DFT results

## Li₃AlN₂ (I-42d, no. 122)
r2SCAN+rVV10 results
volume: 8.7 Å³ per atom
experiment: Li3AlN2 (Ia-3): volume 8.87 Å³/atom (diffraction)

## TlPbTeI (Cmc2₁, no. 36)
r2SCAN+rVV10 results
E_form: -0.57 eV per atom

## Ti2ZnAl (P4/mmm)
DFT-PBEsol results
volume: 15.2 Å³ per atom

## Ni₃Pb₂Se₂ shandite
DFT (r2SCAN) results
E_form: -0.27 eV per atom

## K₄P₃H₇ (R3, no. 146)
DFT (r2SCAN) results
max. k_t²: 6.4 %
maximum longitudinal piezoelectric stress coefficient: 0.28 C/m²
maximum e31,f: 0.17 C/m²
(e31,f²/ε)_max: 0.5 GPa
d_h: 8.6 pC/N

## K₅H(CN₂)₂ (P4/ncc, no. 130)
DFT (r2SCAN) results
volume: 18.8 Å³ per atom
experiment: volume 19.01 Å³/atom (293 K, diffraction)

## Tl₄BaV₂O₈ (I4₁/a, no. 88)
DFT (r2SCAN) results
volume: 19.0 Å³ per atom

## Li₃VS₄ (I-42m, no. 121)
DFT (r2SCAN) results
remark: without LO-TO splitting
highest-frequency Γ mode without LO–TO splitting: 480 cm^-1

## La₃Y (Pm-3m, no. 221)
r2SCAN+rVV10 results
magnetization M: 0.00 μB/atom

## Hf₂TlC (P6₃/mmc, no. 194)
phonons alone in PBEsol, at 300 K results
electron mean free path λ (300 K): 18.7 nm

## K3MoO3F3 (R3)
DFT (r2SCAN) results
d_h: 10.8 pC/N
minimum principal converse piezoelectric coefficient d with the field along the polar axis: -4.1 pC/N
largest shear component of the piezoelectric tensor d_ij: 19.7 pC/N
maximum thickness-shear electromechanical coupling coefficient k²: 7.3 %

## KCu3Te2 (P-1)
DFT (r2SCAN) results
E_form: -0.36 eV per atom

## Mg₂TiIr₅B₂ (P4/mbm, no. 127)
PBEsol, quasi-harmonic to first order results
mean linear CTE (300–1000 K, PBEsol): 8.1 ×10⁻⁶ K⁻¹
average linear thermal expansion coefficient at 300 K (PBEsol): 7.4 ×10⁻⁶ K⁻¹
PBEsol Grüneisen parameter γ at 300 K: 1.87
thermal pressure coefficient αK_T at 300 K (PBEsol): 5.16 MPa/K

## Li₂CaSnS₄ (I-42m, no. 121)
PBEsol, for one domain at 0 K results
absolute value of the piezoelectric charge constant d_33 along the c axis: 0.0 pC/N

## Hg3OI (C2/m)
r2SCAN+rVV10 results
D_calc: 8.74 g cm⁻³
atomisation energy per atom: 1.48 eV per atom

## Sr₃Tl₂H₂ (I4/mmm, no. 139)
r2SCAN+rVV10 results
majority-minus-minority spin polarisation of the current: 0.0 %
rms Fermi velocity: 8.62 10⁵ m/s
smallest principal plasma frequency: 1.65 eV
resistivity × mean free path (ρλ): 21.7 10⁻¹⁶ Ω m²
ρ × λ (best axis): 15.4 10⁻¹⁶ Ω m²
product of bulk resistivity and mean free path along the least favourable axis: 118.7 10⁻¹⁶ Ω m²

## MgPdH (P2₁3, no. 198)
DFT (r2SCAN) results
magnetization M: 0.00 μB/atom

## CaNiC₂ (P4/mmm, no. 123)
DFT (r2SCAN) results
magnetization M: 0.00 μB/atom

## 3R-TaS₂
r2SCAN+rVV10 results
D_calc: 6.90 g cm⁻³
signed distance to the hull of all other phases (positive above): 7 meV atom⁻¹
density of states at the Fermi level: 0.59 per eV per atom
experiment: TaS2 (phase not stated): density 6.86 g/cm³

## YSnP₂ (R-3m, no. 166)
DFT (r2SCAN) results
volume: 22.5 Å³ per atom

## Ga₂S₃ (C2/m, no. 12)
hybrid DFT (HSE06) results
theoretical direct band gap: 1.72 eV
experiment: Ga2S3 (α, monoclinic, Cc): optical gap 3.44 eV

## Hg₂Zn₂(SO₄)₃ (C2, no. 5)
hybrid DFT (HSE06) results
theoretical direct band gap: 4.70 eV

## Sn₂TaS₂ (R-3m, no. 166)
vdW-DF-cx results
D_calc: 7.27 g cm⁻³
density of states at the Fermi level: 0.617 per eV per atom

## BaPd2Ge (P63/mmc)
DFT (r2SCAN) results
volume: 23.5 Å³ per atom

## BaHg₅Te (P4/nmm, no. 129)
r2SCAN+rVV10 results
largest plasma energy ħω_p along any direction: 2.47 eV
plasma frequency spread Δω_p (max − min): 0.04 eV

## LuIn₃ (Pm-3m, no. 221)
DFT (r2SCAN) results
E_form: -0.42 eV per atom

## CsHfF₅ (Cm, no. 8)
HSE06, on the structure from r2SCAN, of the electrons alone, at long wavelengths results
HSE06 refractive index: 1.503
birefringence at the HSE06 level: 0.035

## SrCdGeO₄ (I-4, no. 82)
DFT (r2SCAN) results
average electron effective mass: 0.38 m_e

## Rb3Lu2(AsO4)3 (C2/c)
r2SCAN, of the electrons alone, at long wavelengths results
refr. index: 1.736
linear birefringence: 0.009

## BaGaBO₄ (P-6, no. 174), temperature: 300
Boltzmann equation in PET-MAD, on a structure that the potential relaxed and DFT didn't results
mean lattice thermal conductivity κ_L at 300 K (BTE, machine learning potential): 4.08 W/m·K
BTE-calculated κ_latt in the direction of easiest heat flow at 300 K (ML interatomic potential): 5.98 W/m·K
lowest directional lattice thermal conductivity at 300 K from the Boltzmann transport equation with a machine-learning interatomic potential: 3.12 W/m·K
max-to-min anisotropy ratio of the phonon thermal conductivity at 300 K from BTE calculations with a machine-learned force field: 1.92
κ_L,avg (300 K, isotopically pure, BTE, MLIP): 4.10 W/m·K
average phonon broadening relative to mode frequency at 300 K from the BTE with a machine-learning force field: 3.6 %

## ordered Mg₀.₅Zn₀.₅Pt (P4/mmm, no. 123)
DFT-PBEsol results
phonon contribution to the resistivity at T = 300 K along the best-conducting axis: 2.92 μΩ-cm
maximum-to-minimum directional resistivity ratio: 1.27
phonon-limited electrical resistivity at 77 K from the Ziman formula: 0.64 μΩ-cm
phonon-limited (1/ρ)(dρ/dT) at T = 300 K: 0.35 % per K
electron mean free time in the Drude model at 300 K: 29.3 fs
plasma frequency (PBEsol): 7.01 eV

## ScSn (I41/amd)
r2SCAN, from the optical spectrum results
ω_p,intra: 2.48 eV